First-principles data

Ir₂Co₅ (C2/m) / r2SCAN meta-GGA (remark: 57% if the elements aren't told apart) / percentage of total facet area from the dominant form in the equilibrium morphology: 30 %
AgGa2PSe2 (I-4m2) / an optimally tuned hybrid (PBE-based, with a spin-orbit correction) / excess of the minimum direct energy gap over Eg as predicted by the optimally tuned hybrid: 0.00 eV
HfBiSrKO₆ (F-43m) / r2SCAN meta-GGA / G: 96 GPa / E-modulus: 238 GPa
AlGeO₃ (P-31m) / the study of doping limits (r2SCAN+rVV10, against HSE06's band edges) / n-type doping limit below the conduction band minimum: 1.00 eV / VBM-referenced Fermi energy at the hole-doping limit: 2.01 eV
Ti₂HfN₂ (C2/m) / r2SCAN meta-GGA / G: 130 GPa / E-modulus: 326 GPa
NiWP₂ (10-14) (P6₃/mmc) / the study of a molecule's splitting in DFT (r2SCAN, on a path from the gas that only a learned potential relaxed) (remark: on (10−14)) / dissociative adsorption barrier of gas-phase H₂S (r2SCAN): 0.00 eV
Al₃BC₃ (10-10) (P6₃/mmc) / r2SCAN+rVV10 / ionization energy: 4.84 eV
antifluorite beryllium carbide / r2SCAN meta-GGA / net spin moment: 0.00 μB/atom
PtMgSm (P-62m) / r2SCAN meta-GGA / G: 24 GPa / E-modulus: 66 GPa
BiSn₂Sr₅ (I4/mcm) / r2SCAN meta-GGA / G: 22 GPa / E-modulus: 54 GPa
ZnPd₃Hf₂ (C2/m) / r2SCAN meta-GGA / average volume per atom: 16.9 Å^3/atom
AlRh₂Ge₂ (0001) (P-3m1) / r2SCAN meta-GGA / electron work function: 4.81 eV
barium metaniobate (Pbam) / r2SCAN (on a learned potential's structures, which DFT didn't relax again where its forces were small, with any size correction from that potential's own relaxations) (remark: here with no correction for the supercell's size) / Em(V_O) along the lowest-barrier path: 0.50 eV
PbCu₂Y₂ (P4/mbm) / r2SCAN meta-GGA / calculated bandgap energy: 0.00 eV
Cd₃Mg₂Se₅ (I-4m2) / HSE06 hybrid DFT / calculated min. direct gap: 2.19 eV / calculated Eg^SOC: 2.06 eV / crystal density: 4.64 g/cm^3 / decomposition energy ΔEd (compound minus competing phases): 4 meV per atom
PbY₄S₂ (Cmcm) / r2SCAN meta-GGA / G: 26 GPa / E-modulus: 70 GPa
chalcopyrite SnMgP₂ / HSE06 hybrid DFT / calculated min. direct gap: 2.14 eV
Au₆Cu₅ (112) (Immm) / DFT-LDA / electron work function: 5.20 eV
La₄Sb₃ (I-43d) / r2SCAN+rVV10 / average volume per atom: 32.3 Å^3/atom [measured: volume 31.89 Å³/atom (diffraction)]
NiNb₂Si₂ (31-1) (C2/m) / r2SCAN meta-GGA (remark: on (31−1), next to Nb) / ΔE‡_diss(H₂*, r²SCAN): 0.13 eV / r2SCAN transition-state energy for H₂ dissociation: -0.57 eV / r2SCAN dissociative adsorption energy of H₂ (adjacent fragments): -1.88 eV
NbSnS₂ (P6₃/mmc) / r2SCAN meta-GGA / bulk elastic modulus: 78 GPa
CuLa (010) (Cmcm) / r2SCAN meta-GGA / γ_surf: 0.73 J/m²
Zn₄Mg₈Sr (310) (I4/mmm) / r2SCAN meta-GGA / electron work function: 3.60 eV
face-centered cubic strontium (100) / vdW-DF3-opt2 / γ_surf: 0.43 J/m²
wurtzite manganese monoxide / r2SCAN+U / bulk elastic modulus: 118 GPa [measured: MnO (Fm-3m): bulk modulus 144 GPa (powder, high-pressure X-ray diffraction)]
Ag2CdSiSe2S2 (C2) / r2SCAN+rVV10 / bulk elastic modulus: 56 GPa
BeCd₂O₃ (Cmc2₁) / HSE06 hybrid DFT / calculated bandgap energy: 2.20 eV
Zr3TaN2 (P21/m), neutral N vacancy / r2SCAN meta-GGA / vacancy-induced Δμ_tot: 0.00 Bohr magnetons
In₃LaI₆ (P2₁/c), neutral V_I center, I-rich growth conditions / r2SCAN+rVV10 / defect formation energy: 2.53 eV
Ni₁₀BaP₆ (210) (Pnma) / r2SCAN meta-GGA / meta-GGA (r2SCAN) adsorption energy for *H: -0.673 eV
AlFe₄Ge (31-2) (C2/m) / r2SCAN meta-GGA / γ_surf: 1.62 J/m²
Ti₈K₂O₁₇ (C2/m) / r2SCAN+U / crystal density: 3.41 g/cm^3 / decomposition energy ΔEd (compound minus competing phases): 16 meV per atom